corundum V2O3 (R-3c): theory against experiment

Lattice constant c: calculated: DFT (LDA) 14.15 Å; DFT-PBEsol 14.24 Å | experiment: 14.008 Å (karelianite); 14.003 Å (corundum, single crystal, metallic phase); 14.002 Å (corundum, 298 K)
Density: calculated: DFT (LDA) 5.499 g/cm³; DFT-PBEsol 5.297 g/cm³ | experiment: 4.87 g/cm³ (corundum, given as specific gravity); 4.82 g/cm³ (rhombohedral); 5.021 g/cm³ (karelianite, X-ray density from cell volume, diffraction)
Volume: calculated: DFT-PBEsol 9.396 Å³/atom; DFT (LDA) 9.052 Å³/atom; RPBE 10.02 Å³/atom | experiment: 9.88 Å³/atom (diffraction); 9.86 Å³/atom (diffraction)
Lattice constant a: calculated: DFT-PBEsol 4.776 Å; DFT (LDA) 4.707 Å | experiment: 4.952 Å (corundum, 298 K); 4.933 Å (α-Al2O3 type); 4.949 Å (corundum)
Formation energy: calculated: DFT (LDA) -2.643 eV/atom; DFT-PBEsol -2.401 eV/atom | experiment: -1219 kJ/mol, or -2.527 eV/atom (formation enthalpy, 298 K); -1228 kJ/mol, or -2.545 eV/atom (formation enthalpy, 298 K)